Computed values

According to PBE, Cd substituting for Al in TiNb4AlC2 (P-6m2) (1 in 4) (remark: doubtful: the cells may differ in a second way, such as a distortion that only some of them made, so their differences needn't come from the stated change) has a density of states within about 0.4 eV of the Fermi energy of 0.705 states/eV per atom. At the LDA level, the (100) surface of orthorhombic LaLuO$_3$ (8.8 Å thick film) shows a γ$_{surf}$ of 1.3 J/m^2. Measurements on ZnTiO3 (R-3) find a band gap of 3.1 eV. At the r²SCAN level, ilmenite-type ZnTiO3 (R-3) shows a calculated band gap E$_g$ of 3.6 eV. According to PBEsol, v$_{Ru}^{0}$ in O4 Ru1 Ti1 (No. 113) (24-atom cell, μ$_i$ = μ$_i$(pure element)) has an energy of formation of 4.3 eV. At the RPBE level, Nb1 Se3 Te1 W1 (No. 156) (remark: doubtful: the average over energy may be far from the value at the Fermi level itself, and can even change the other way) shows a density of states within about 0.4 eV of the Fermi energy of 0.463 states/eV per atom. At the PBE level, Ge1 N4 O2 Si3 (No. 1) shows a mean Si–neighbor distance (4 nearest neighbors) of 1.715 angstrom. At the LDA level, the (11$\bar{2}$0) surface of N2 Ta1 W1 (No. 156) (6.0 Å thick film) shows a γ$_{surf}$ of 1.7 J/m^2. According to PBE, Cd1 Mg2 O4 Zn1 (No. 99) has a volume of 11 Å³/atom. According to PBE, Ba2ZrRuO6 (Fm-3m) has a magnetic moment of 0.2 μ_B/atom. In the lab, bulk SiP (Cmc21) shows a band gap of 1.71 eV. At the HSE06 level, a 2D sheet of o-SiP (1 monolayer) shows a calculated band gap E$_g$ of 2.6 eV. According to SevenNet-l3i5 (machine-learned potential), the (001) surface of Co2 Ge1 Si1 (No. 4) (4.5 Å thick film) has a γ$_{surf}$ of 1.7 J/m^2. At the PBE level, Ga2 In2 P3 Sb1 (No. 35) shows a volume of 26 Å³/atom.